DFT results

PET-OMat-S (machine-learned potential) predicts that intermetallic Nb4RuCo4Ni (P4/mmm, no. 123) (remark: without LO-TO splitting) has a highest Γ-point phonon frequency of 215 cm-1.
MACE-MPA-0 (machine-learned potential) predicts that Co5Ge2Si3 (P2/m, no. 10) (remark: without LO-TO splitting) has a highest Γ-point phonon frequency of 394 cm-1.
DFT-LDA predicts that CO2 (P4_2/mnm, no. 136) (external pressure of 2 GPa) (remark: without LO-TO splitting) has a highest Γ-point phonon frequency of 2443 cm-1. Experimentally, CO2 (alpha-CO2 (cubic), Pa-3) has a highest zone-centre phonon of 2344 cm⁻¹ (film, 65 K, infrared transmission spectroscopy).
rVV10 gives C6H3F3 (C2/c, no. 15) (external pressure of 3 GPa) (remark: without LO-TO splitting) a highest Γ-point phonon frequency of 3202 cm-1.
MACE-MPA-0 (machine-learned potential) predicts that PtCuPO2 (Cmc21) (remark: without LO-TO splitting) has a highest Γ-point phonon frequency of 794 cm-1.
DFT (PBEsol) predicts that scheelite-type CaMoO4 (I41/a) (+1% biaxial strain in the (001) plane) (remark: without LO-TO splitting) has a highest Γ-point phonon frequency of 870 cm-1. In experiments on unstrained CaMoO4 (I41/a), the highest zone-centre phonon is 877 cm⁻¹ (Raman spectroscopy).
PET-OMat-S+D3(BJ) (machine-learned potential) predicts that Cd5Zn2STe6 (Cm, no. 8) (remark: without LO-TO splitting) has a highest Γ-point phonon frequency of 280 cm-1.
PET-OMat-S+D3(BJ) (machine-learned potential) predicts that Al2TeSe (P-6m2, no. 187) (remark: without LO-TO splitting) has a highest Γ-point phonon frequency of 447 cm-1.
MACE-MPA-0 (machine-learned potential) predicts that body-centered tetragonal NbO2 (I4_1/a, no. 88) (-0.5% (001) biaxial strain) (remark: without LO-TO splitting) has a highest Γ-point phonon frequency of 637 cm-1.
PET-MAD-S 1.6 (machine-learned potential) predicts that Ga2Sb2Se3Te3 (Imm2, no. 44) (remark: doubtful: it relaxed to a cell whose proportions differ from the given one's by over 8%; without LO-TO splitting) has a highest Γ-point phonon frequency of 193 cm-1.
AM05 predicts that the rubidium magnesium gold telluride RbMgAuTe2 (I-4m2, no. 119) (remark: without LO-TO splitting) has a highest Γ-point phonon frequency of 255 cm-1.
HSE06 hybrid DFT gives the calcium yttrium cobalt silicide CaYCo2Si (Imm2, no. 44) (remark: without LO-TO splitting) a highest Γ-point phonon frequency of 427 cm-1.
MACE-MPA-0 (machine-learned potential) gives the cadmium tin telluride Cd4SnTe5 (I4/mmm, no. 139) (remark: without LO-TO splitting) a highest Γ-point phonon frequency of 99 cm-1.
DFT (PBEsol) gives the mercury zinc selenide HgZn3Se4 (P-4m2, no. 115) (remark: without LO-TO splitting) a highest Γ-point phonon frequency of 229 cm-1.
GFN1-xTB (tight binding) predicts that intermetallic Rh8Cu (I4/mmm, no. 139) (remark: without LO-TO splitting) has a highest Γ-point phonon frequency of 170 cm-1.
SevenNet-l3i5 (machine-learned potential) predicts that the palladium silicide Pd5Si (C2/m, no. 12) (remark: without LO-TO splitting) has a highest Γ-point phonon frequency of 348 cm-1.
PET-OMat-S (machine-learned potential) predicts that Na3LuCl6 (R3) (remark: without LO-TO splitting) has a highest Γ-point phonon frequency of 262 cm-1.
vdW-DF2 gives ZrNb2Mn (P4/mmm) (remark: without LO-TO splitting) a highest Γ-point phonon frequency of 235 cm-1.
PET-OMat-S (machine-learned potential) predicts that intermetallic FePdNi6 (P4/mmm, no. 123) (remark: without LO-TO splitting) has a highest Γ-point phonon frequency of 273 cm-1.
PET-OMat-S (machine-learned potential) predicts that intermetallic NbCr4Mo5 (P4/mmm, no. 123) (remark: without LO-TO splitting) has a highest Γ-point phonon frequency of 299 cm-1.
PET-OMAD-S (machine-learned potential) gives Ag8Ge (I4/mmm) (remark: without LO-TO splitting) a highest Γ-point phonon frequency of 155 cm-1.
PET-OMat-S (machine-learned potential) predicts that Ta4ReWMnV (Pmm2, no. 25) (remark: without LO-TO splitting) has a highest Γ-point phonon frequency of 258 cm-1.
r2SCAN meta-GGA predicts that Cd2ScPd3 (P4/mmm) (remark: without LO-TO splitting) has a highest Γ-point phonon frequency of 249 cm-1.
DFT (PBEsol) gives the sodium mercury phosphide Na4HgP2 (R-3m, no. 166) (+1.5% [0001] uniaxial strain) (remark: without LO-TO splitting) a highest Γ-point phonon frequency of 329 cm-1. In experiments on unstrained Na4HgP2 (R-3m), the highest zone-centre phonon is 350 cm⁻¹ (powder, far-infrared absorption).